DFT results

crystal; symmetry; case; observed; functional; computed band gap [eV]
Pd2 Sc2 Sn1 (0001); R3̄m; thickness t = 4.9 Å; -; r²SCAN+SOC; 0.00
Ge2 Ti1; -; (0001)-oriented slab, approximately 11 Å thick, with Ta on the outermost Ti sites; -; DFT-r2SCAN; 0.00
Ba1 F4 Mg1; -; (010)-oriented slab, approximately 7 Å thick, with Cl on the outermost F sites; -; DFT-HSE06; 4.40
ScPd7As2; I4/mmm; (100) surface, 6.0 Å film; -; DFT-HSE06; 0.00
Ag1 Au2 In2 Sn1; P4̄m2; -; -; DFT-HSE06; 0.00
F6 Li2 Sn1 (001); P4₂/mnm; thickness t = 9.2 Å; -; DFT (LDA); 4.99
C2 Se1 Sn1 V4 (112̄0); P6̄m2; thickness t = 7.7 Å; -; rev-vdW-DF2; 0.00
Heusler ScAu₂Al; -; -; band gap = 0 eV (a metal, no gap); DFT-HSE06; 0.00